2H-AlN, (10-10) slab, 5.4 Å film / LDA (remark: doubtful: it includes the strain energy of another functional's geometry) / E_surf 2.22 J m-2
orthorhombic Lu2YN3 (Immm, No. 71), neutral yttrium antisite on the lutetium site, 30-atom cell / GGA-PBE / mean outward relaxation of the nearest neighbours around the defect 0.026 angstrom / max. displacement of host atoms 0.027 angstrom
MnCoPdNi (Pmm2), (110) surface, 8.5 Å film / GGA-PBEsol / electronic density of states near the Fermi level (within about 0.2 eV) 0.978 states/eV per atom / spin polarisation near the Fermi level -52.57 % / largest local magnetic moment (spin contribution) 3.744 μ_B
Zr2TiN3 (P-3m1), Mn substituting for Ti, 1 in 4 / GGA-PBEsol (remark: doubtful) / electronic density of states near the Fermi level (within about 0.4 eV) 0.460 states/eV per atom / net μ_spin per cell 0.936 μ_B / largest local magnetic moment (spin contribution) 1.035 μ_B
trigonal YMoSe3 (P3m1, No. 156) / rSCAN / net magnetic moment μ 0.39 μB/atom
rock salt NiH / GGA-PBEsol / unit-cell edge length a 3.671 angstrom [experiment: a = 3.74 Å (NaCl type)]
cubic Mg2AgLa (Fm-3m, No. 225) / GGA-PBE / electronic density of states near the Fermi level (within about 0.4 eV) 0.545 states/eV per atom / highest phonon frequency at q = 0 for the cell used in the calculation 220.5 cm-1
B2 CoAl (Pm-3m, No. 221), tin incorporated on the aluminum sublattice, 1 in 16 / GGA-PBE (remark: doubtful) / electronic density of states near the Fermi level (within about 0.4 eV) 0.497 states/eV per atom
trigonal Li2InGa2As (P3m1, No. 156), silicon incorporated on the gallium sublattice (next to 1 As, 3 In and 3 Li), 1 in 12 / GGA-PBEsol / unit-cell edge length a 4.398 angstrom / c lattice constant 6.819 angstrom / average of the 7 shortest interatomic distances from the doping site 2.679 angstrom / volumetric strain based on volume per atom -0.413 %
Sb4Se3S3 (P2/m) / LDA / highest phonon frequency at q = 0 for the cell used in the calculation 261.0 cm-1
1T-TiSe2 (P-3m1, No. 164), neutral selenium interstitial, 27-atom cell / LDA / electronic density of states near the Fermi level (within about 0.4 eV) 0.426 states/eV per atom
monoclinic NbWMo2S8 (Cm, No. 8), two-dimensional crystal, 1 layer / PET-OMat-S (machine-learned potential) (remark: doubtful: it includes the strain energy of another functional's geometry) / E_form -0.92 eV per atom
β-Ga2O3 (C2/m), (100) surface, 17.9 Å film / HSE06@PBE / calculated minimum direct band gap 3.981 eV [experiment: bulk Ga2O3 (β, C2/m): smallest direct gap 4.9 eV (ARPES)]
rhombohedral MoSeTe (R3m, No. 160), two-dimensional crystal, 4 layers / PBE+D3(BJ) / mean nearest-neighbour distance 2.598 angstrom / distance between the outermost atomic planes 23.27 angstrom / mean interlayer d-spacing 6.594 angstrom
monoclinic InGaAl2O6 (Cm, No. 8) / GGA-PBE / E_form -2.22 eV per atom
LiInSe2 (Pna21), (010) surface, 8.6 Å film / r²SCAN+rVV10 / valence band maximum below the vacuum level 6.31 eV
wurtzite AlAs (P63mc) / GGA-PBEsol / C44 30.80 GPa
Hf2Pt2SeS3Te4, two-dimensional crystal / HSEsol (remark: doubtful: the step to a band edge, which was taken from another method's bands, may not hold here) / E_vac − E_CBM 4.45 eV
C40 TaSi2 (P6_222, No. 180) / GGA-PBE / electronic density of states near the Fermi level (within about 0.4 eV) 0.298 states/eV per atom
monoclinic PtNiGeSi (P2_1/m, No. 11), (010) slab, 5.3 Å film / r²SCAN / WF 4.80 eV
orthorhombic VWSi4 (Cmmm, No. 65), (010) slab, 15.6 Å film / optB88-vdW / electronic density of states near the Fermi level (within about 0.2 eV) 0.518 states/eV per atom
trigonal TaSnSe4 (P-3m1, No. 164), indium incorporated on the tantalum sublattice, 1 in 4 / PET-OMat-S (machine-learned potential) (remark: doubtful: it includes the strain energy of another functional's geometry) / substitution energy E_sub 0.78 eV
orthorhombic Ga4PAs3 (Amm2, No. 38), tellurium incorporated on the arsenic sublattice (site 1 of 2), under -1.5% of biaxial strain in the (001) plane, 1 in 12 / LDA / calculated largest eigenvalue gap in the neighborhood of the Fermi level 0.674 eV / calculated HOMO-LUMO gap 0.000 eV [experiment: Ga4PAs3 (alloy, F-43m): band gap 1.72 eV (film, photoluminescence)]
monoclinic CuGaAsCl (Cc, No. 9) / GGA-PBE / minimum optical phonon frequency ω_min at the Γ point (imaginary modes negative) 54.06 cm-1
WC-type TaC (P-6m2, No. 187) / PET-OMat-S (machine-learned potential) / volume 11.6 Å3/atom [experiment: TaC (Fm-3m): volume 11.04 Å³/atom (diffraction)]
tetragonal Cu4SiGeO8 (I-4m2, No. 119) / SevenNet-0 (machine-learned potential) / transverse acoustic velocity vT in polycrystalline form 2.653 km s⁻¹ / Debye temperature (elastic) 393.1 K
ZnWO4, thin film exposing the (001) face, about 7 Å thick / HSE06 / E_vac − E_CBM 5.30 eV
rhombohedral Sb2S3 (R-3m, No. 166), two-dimensional crystal, 3 layers / r²SCAN+D4 / calculated minimum direct band gap 0.679 eV [experiment: bulk Sb2S3 (Pnma): smallest direct gap 1.72 eV (single crystal, optical absorption)]
TaWS2Se2 (Pm), sheet, 1 layer / GGA-PBEsol / electronic density of states near the Fermi level (within about 0.2 eV) 0.494 states/eV per atom
Sb, thin film exposing the (11-20) face, about 11 Å thick, with Sn for the outermost Sb / HSEsol (remark: doubtful: this k-mesh is coarse for a metal) / WF 4.16 eV
antifluorite Li2S, (111) slab, 16.4 Å film / HSE06@PBE / E_vac − E_CBM 0.88 eV
monoclinic Sc2TaNbO8 (P2, No. 3), neutral scandium monovacancy (site 2 of 2), 24-atom cell, from the pure elements / GGA-PBE / defect formation enthalpy ΔHf 13.97 eV